Calculations on Li2Mn2OTe2 in Cmcm, No. 63 with r²SCAN yield a spin polarisation of the current along its most favourable direction of 0.0 %, a maximum altermagnetic spin splitting of 0.00 eV, an average AM spin splitting of 0.000 eV and an altermagnetic (AM) stabilisation energy ΔE = min(E_non-AM) − min(EAM) of -5.0 meV per magnetic atom.

With r²SCAN, we obtain for NaSbTeSe in Pm a mass per unit volume of 4.75 g/cm^3, an energy above the convex hull of competing phases of -2 meV per atom and a cohesive energy of the solid of 2.76 eV per atom.

With r²SCAN+U+rVV10, we obtain for cubic perovskite RbVF3 a V/N of 14 A^3/atom. Experiment gives it a volume of 14.63 Å³/atom (diffraction).

With GGA-PBEsol, we obtain for Sr3MoO6 in P21/c, No. 14 a ΔHf of -2.7 eV per atom.

With GGA-PBE, we obtain for KTcCuH9 in Amm2, No. 38 a net spin moment of 0.0 Bohr magnetons per atom.

With r²SCAN, we obtain for CoNiAl2 in P4/mmm a site magnetic moment (max.) of 1.06 μ_B, a Js of 0.30 T, a magnitude of the spin polarization at the Fermi level of 42 % and a magnetic energy difference ΔE = E_other − EFM (lowest-energy other order) of 21 meV per magnetic atom.

With optB86b-vdW, we obtain for H5O2I in C2/m, No. 12 a ΔHf of -0.8 eV per atom.

With r²SCAN+rVV10, we obtain for LiRhRuI6 in P312 (no spin) a ΔHf of -0.4 eV per atom.

Calculations on CoFe2O4 (cobalt ferrite) in Imma, No. 74 with HSE yield a V/N of 10 A^3/atom.

Calculations on SrCo2TeO6 in P-31c, No. 163 with r²SCAN+U yield a site magnetic moment (max.) of 2.58 μ_B, a Js of 0.00 T and a magnetic energy difference ΔE = E_other − EFM (lowest-energy other order) of -2 meV per magnetic atom.

Calculations on CrMnPt6 in Fm-3m with GGA-PBE yield a net spin moment of 0.6 Bohr magnetons per atom.

Calculations on VReTcP in I-4, No. 82 with r²SCAN yield a V/N of 13 A^3/atom.

With GGA-PBE, we obtain for RbMoF4 in P4/mbm, No. 127 a net magnetisation μ0M calculated with the PBE functional of 0.00 T.

Calculations on LaBC5 in I41md with r²SCAN yield a rigidity modulus of 112 GPa and an E-modulus of 286 GPa.

Calculations on Tl3CrF6 in Fm-3m with r²SCAN yield a r2SCAN saturation magnetization μ_0M_s of 0.00 T.

Calculations on Na3TlCl4 in Pm-3m, No. 221 with DD-RSH-CAM with spin-orbit coupling yield a calculated energy gap of 3.3 eV.

With r²SCAN+U, we obtain for Mg4Co2GeO8 in P3m1, No. 156 a ΔHf of -2.3 eV per atom.

With r²SCAN, we obtain for La3PtAu2As3 in P-6m2, No. 187 a net spin moment of 0.0 Bohr magnetons per atom.

Calculations on Sr2FeMoO6 (strontium iron molybdenum oxide) in P21/c, No. 14 with r²SCAN+U yield a calculated energy gap of 0.5 eV. In experiments on Sr2FeMoO6 (double perovskite, P4/mmm), the band gap is 0 eV (metallic, no gap).

Calculations on HgAu2Se2 in P21/m with r²SCAN+rVV10 yield a ΔHf of -0.1 eV per atom.

With PBEsol+DMFT at 600 K, we obtain for Bi2CoFeO6 in P4mm, No. 99 (double counting: following, kelvin: 600) a proportion of states on the magnetic ions at the poorer edge of the DMFT band gap, defined as 0 if the gap is absent or set by a broad band of 0.0 %.

Calculations on B2 ScPt in Pm-3m, No. 221 with GGA-PBE yield a mass per unit volume of 11.06 g/cm^3, a cohesive energy of the solid of 6.05 eV per atom and a total DOS at the Fermi energy of 0.63 per eV per atom.

Calculations on NaAcTc2O6 in R32 with r²SCAN+rVV10 yield a mass per unit volume of 7.39 g/cm^3, an energy above the convex hull of competing phases of -24 meV per atom and a cohesive energy of the solid of 5.88 eV per atom.

With r²SCAN, we obtain for Tm3Lu3AuBi2 in P-62m, No. 189 a rigidity modulus of 32 GPa and an E-modulus of 84 GPa.

With PBE+U, we obtain for LiNi2MnO4 in P1, No. 1 a site magnetic moment (max.) of 3.52 μ_B, a Js of 0.61 T and a magnetic energy difference ΔE = E_other − EFM (lowest-energy other order) of -32 meV per magnetic atom.

Calculations on LaCuTiO4 in Cmme, No. 67 with r²SCAN yield a V/N of 13 A^3/atom.

Calculations on NiPtO3 in R3c with r²SCAN+U yield a site magnetic moment (max.) of 1.66 μ_B, a Js of 0.00 T and a magnetic energy difference ΔE = E_other − EFM (lowest-energy other order) of -19 meV per magnetic atom.

Calculations on TiRuP in P-62m, No. 189 with r²SCAN yield a ΔHf of -1.1 eV per atom.

With GGA-PBE, we obtain for GdNiAu in Imm2 a mass per unit volume of 11.47 g/cm^3, an energy above the convex hull of competing phases of 85 meV per atom, a cohesive energy of the solid of 4.39 eV per atom and a total DOS at the Fermi energy of 0.70 per eV per atom.

With GGA-PBE, we obtain for Cs2BaAsI in P63/mmc, No. 194 a net spin moment of 0.0 Bohr magnetons per atom.

With r²SCAN, we obtain for AcCdInO4 in Pnma, No. 62 a V/N of 14 A^3/atom.

With r²SCAN, we obtain for PdPtCu in I4mm a V/N of 14 A^3/atom.